DFT results

Crystal & Space group & Case & Functional & Mean atomic volume [A^3/atom] & lab value \\
\hline
Pt1 Se2 & C2/m, monoclinic & - & r2SCAN+D3(BJ) & 21.8 & Pt1 Se2 (P-3m1): volume 20.18 Å³/atom (diffraction) \\
B1 Ga1 P2 & R3m, rhombohedral & +1.5% axial strain in the [1-100] direction & rev-vdW-DF2 & 16.1 & - \\
In3B2P4Sb & R3m & - & r2SCAN & 20.6 & - \\
ordered Mg0.5Cd0.5GeAs2 & I-4, tetragonal & P = 1 GPa & vdW-DF2 & 27.6 & - \\
Cd6 S2 Se3 Te1 & P3m1, trigonal & - & PBEsol & 27.9 & - \\
Ag1 Bi1 Br6 Li2 & R3, rhombohedral & - & r2SCAN & 27.6 & - \\
Al1 Bi1 O4 & Cmmm, orthorhombic & - & PBEsol & 11.3 & - \\
O1 Ti6 & P-31m, trigonal & +1.2% axial strain in the [0001] direction & HSE06 & 15.1 & unstrained O1 Ti6 (P-31m): volume 15.43 Å³/atom (diffraction) \\